DFT results

* TaUC2 (space group R-3m, no. 166): r2SCAN bulk modulus 224 GPa
* In2Rh2Th (space group Cmc21, no. 36): r2SCAN bulk modulus 113 GPa
* GaCdAgTe3 (space group Cc, no. 9): r2SCAN+rVV10 bulk modulus 46 GPa
* zircon-type ScVO4 (space group I41/amd): r2SCAN+rVV10 bulk modulus 169 GPa; vs experimental value: bulk modulus 178 GPa (zircon, 300 K, high-pressure powder XRD)